Simulation summary

crystal	space group	case	functional	mean atomic volume [Å³/atom]	lab value
CRu3Sc	#221	-	PET-OMat-S (machine-learned potential)	14	-
CN3Ti4	#65	(100) plane strained biaxially by -1%	DFT-PBEsol	9	-
CaHfO6PbSn	#216	-	MACE-MPA-0+D3(BJ) (machine-learned potential)	14	-
AgRu	#187	-	revPBE	16	-
Fe2Si2Y	#139	(001) plane strained biaxially by -1%	DFT-PBEsol	14	-
L10 PdZn	P4/mmm	-	DFT-PBE	14	volume = 14.06 Å³/atom (diffraction)
ordered Ga0.5Al0.5P	#156	-	MACE-MPA-0 (machine-learned potential)	21	-
F4HgNa2	#139	at a pressure of 2 GPa	SevenNet-0 (machine-learned potential)	17	-